Calculations on LiIr (P-6m2) with vdW-DF-cx (remark: doubtful) yield a mean magnitude of the group velocity on the Fermi surface of 5.029 10⁵ m/s.

Calculations on cubic calcium bromide (CaBr₂) (Fm3̄m) with revTPSS yield a calculated lowest direct bandgap of 4.135 eV.

With PET-OMat-S (machine-learned potential), we obtain for cubic K₃IO (Pm3̄m) an average volume per atom of 31.1 Å³ per atom. Experiment gives K3IO (Pm-3m) a volume of 29.49 Å³/atom (diffraction).

With GGA-PBEsol, we obtain for tetragonal ordered Ge₀.₂₅Si₀.₇₅ (P4̄m2) (-0.8% biaxial strain parallel to (001)) an average volume per atom of 20.4 Å³ per atom.

Calculations on monoclinic zirconia (P2₁/c) (under 6 GPa) with GGA-PBEsol (remark: without LO-TO splitting) yield a maximum zone-center phonon frequency (no LO-TO splitting) of 743 cm⁻¹. In experiments on ZrO2 (monoclinic, P21/c) at ambient pressure, the highest zone-centre phonon is 753 cm⁻¹ (powder, Raman spectroscopy).

With GW (G₀W₀@PBEsol), we obtain for tetragonal B₂PSb (P4̄m2) a calculated electronic band gap of 1.12 eV.

With GGA-PBE, we obtain for MgHgS2 (P-4m2) an average volume per atom of 24.9 Å³ per atom.

Calculations on orthorhombic tantalum vanadium nitride TaVN₂ (Imm2) with SevenNet-0 (machine-learned potential) yield a K0 of 329 GPa.

Calculations on rock-salt calcium selenide (+2.4% equibiaxial strain in (001), other strain components zero) with SevenNet-0 (machine-learned potential) yield a strain energy of 9.638 meV/atom and an average in-plane normal stress (+ tensile, − compressive) of 2.276 GPa.

With PET-OMAD-S (machine-learned potential), we obtain for cubic ordered K₀.₂₅Na₀.₇₅F (Pm3̄m) a Voigt–Reuss–Hill shear modulus of 25.43 GPa, a modulus of elasticity (Hill average) of 63.58 GPa, a highest Gamma-point phonon wavenumber of the calculated cell of 350.8 cm⁻¹, an alloy formation enthalpy from the Fm3̄m parent compounds NaF and KF of 61.45 meV/atom, an isotropic Poisson ratio (VRH) of 0.250 and an isotropic aggregate VP of 5.389 km/s.

With PET-OMat-S (machine-learned potential), we obtain for trigonal Hf₂ZrCN₂ (P3m1) a softest optical mode frequency at q = 0 (negative if unstable) of 93.09 cm⁻¹.

Calculations on tetragonal ordered In₀.₂₅Ga₀.₅Al₀.₂₅P (P4̄m2) with GGA-PBEsol (remark: without LO-TO splitting) yield a maximum zone-center phonon frequency (no LO-TO splitting) of 437 cm⁻¹.

With r²SCAN, we obtain for tetragonal intermetallic NiCuAl₂ (P4/mmm) a density of states within about 0.2 eV of the Fermi energy of 0.222 states/eV per atom, a mean magnitude of the group velocity on the Fermi surface of 9.121 10⁵ m/s, a Voigt–Reuss–Hill shear modulus of 75.53 GPa, a modulus of elasticity (Hill average) of 195.1 GPa, an elastic modulus C11 of 205.5 GPa and an elastic modulus C12 of 132.6 GPa.

Calculations on B2 ScAg (+3% uniaxial strain parallel to [001]) with PET-OMAD-S (machine-learned potential) yield a softest optical mode frequency at q = 0 (negative if unstable) of 167.9 cm⁻¹.

With rSCAN, we obtain for orthorhombic GaAlNP (Pmm2) a ΔEf of -0.64 eV/atom.

With GGA-PBEsol, we obtain for Al3BAs4 (P-43m) a calculated electronic band gap of 0.53 eV.

With WC, we obtain for rock-salt barium telluride (Fm3̄m) an average electron effective mass of 0.36 m₀.

With GGA-PBEsol, we obtain for monoclinic copper indium gallium oxide Cu₃InGa₂O₆ (C2/m) (remark: doubtful) a direction-averaged hole mass mh (harmonic mean) of 2.501 m₀.

With GGA-PBEsol, we obtain for cubic lithium (Li) (Im3̄m) an EPC constant λ of 0.457 and an electronic mean free path ℓ at 300 K of 11.48 nm. Experiment gives Li (phase not stated) an electron–phonon coupling constant of 0.45 (point-contact (transport-like) lambda, free-electron model, point-contact spectroscopy).

Calculations on hcp zinc (P6₃/mmc) (-2.4% biaxial strain parallel to (0001)) with GGA-PBE yield a ρλ figure of merit for c-axis transport of 8.480 10⁻¹⁶ Ω m².

With GGA-PBEsol, we obtain for L12 scandium trialuminide a crystal density of 3.103 g/cm3, an average nearest-neighbor distance of 2.877 Å, a cell length a of 4.069 Å and a mean distance d_avg of the 12 nearest atoms from the Al site of 2.877 Å. Experiment gives it a density of 3.032 g/cm³ (X-ray density) and a = 4.1 Å (Cu3Au type).

Calculations on gamma-TiAl (P4/mmm) (+3% biaxial strain in the (001) plane) with GGA-PBEsol yield a basal-plane resistivity scaling figure of merit (ρ0λ) of 8.078 10⁻¹⁶ Ω m², a ρλ figure of merit for c-axis transport of 11.11 10⁻¹⁶ Ω m² and an average in-plane normal stress (+ tensile, − compressive) of 4.266 GPa.

Calculations on cubic cadmium zinc germanide Cd₂ZnGe (F4̄3m) with r²SCAN (remark: doubtful: the cell is unstable against strain in DFT) yield an elastic modulus C11 of 47.80 GPa, an elastic modulus C12 of 73.55 GPa and an elastic modulus C44 of -44.99 GPa.

Calculations on NaCl-type potassium bromide with GW (G₀W₀@PBE) yield a calculated electronic band gap of 7.09 eV. As measured, KBr (Fm-3m) has a band gap of 7.4 eV.